Computed values

compound, space group, system, observed, method, remark, result
V5RhAl2, P-4m2, -, -, DFT-r2SCAN, -, volume 13.5 Å³/atom
ordered Mg0.5Zn0.5O, "R3m, No. 160", "(0001) biaxial strain, ε = -1%", -, DFT-PBEsol, -, volume 11.7 Å³/atom
Ca-Zn-Ga compound CaZn3Ga, "I4mm, No. 107", constrained to the SrZn3Ga lattice, -, r²SCAN+SOC, -, density of states within about 0.2 eV of the Fermi level 0.388 states/eV per atom
K2BaSrI6 (potassium barium strontium iodide), "R3, No. 146", "(0001) biaxial strain, ε = -1.5%", -, DFT-r2SCAN, -, lattice constant a 8.619 Å; lattice constant c 23.38 Å; density 3.526 g/cm³; mean distance to the nearest neighbour 3.343 Å; shortest distance from Ba to its first shell of neighbours 3.416 Å; longest distance from Ba to its first shell of neighbours 3.476 Å
Ga2Al2P3Sb, R3m, -, -, DFT-r2SCAN, -, volume 22.4 Å³/atom
AlBN2, "Pc, No. 7", +0.5% [001] uniaxial strain, -, evGW@r²SCAN, -, calculated band gap 4.55 eV
Nb2Mo4RuPt, Pmmm, -, -, PET-OMat-S (machine-learned potential), -, bulk modulus 235 GPa
WRu5N3 (tungsten ruthenium nitride), "P3m1, No. 156", -, -, DFT-r2SCAN, -, volume 11.2 Å³/atom
CsAsF4, "C2, No. 5", -, CsAsF4 (P21): volume = 21.10 Å³/atom (diffraction), DFT (LDA), -, volume 18.9 Å³/atom
BeZnTe2, Pmc21, -, -, DFT-PBEsol, -, longitudinal speed of sound in a polycrystal 4.175 km/s; transverse speed of sound in a polycrystal 2.359 km/s; elastic Debye temperature 267.5 K
Mg-Ru-Pd-In compound MgRuPdIn, "F-43m, No. 216", "(111) biaxial strain, ε = -0.8%", -, DFT-r2SCAN, without LO-TO splitting, top optical phonon 285 cm-1
half-Heusler TaFeSb, -, "(111) biaxial strain, ε = +0.8%", -, DFT (LDA), -, "energy relative to the unstrained cell 2.043 meV/atom; mean in-plane stress, positive in tension 2.580 GPa"
GeSbSe3, "R-3, No. 148", +1% [1-100] uniaxial strain, -, DFT (LDA), -, volume 25.2 Å³/atom
Sc2InBN4, "Pm, No. 6", -, -, MS2, -, hole mass (harmonic mean over directions) 0.698 m_e
HfNb2Si2C5, "P3m1, No. 156", -, -, DFT-PBEsol, -, density of states within about 0.2 eV of the Fermi level 0.345 states/eV per atom; shear modulus (Hill average) 54.27 GPa; Young's modulus (Hill average) 148.9 GPa; elastic constant C11 325.2 GPa; elastic constant C12 107.3 GPa; elastic constant C13 125.8 GPa
B2 RuSi, -, -3.6% [111] uniaxial strain, -, DFT-HSE06, -, "density of states within about 0.2 eV of the Fermi level 0.111 states/eV per atom; energy relative to the unstrained cell 12.59 meV/atom; uniaxial stress, positive in tension -8.877 GPa"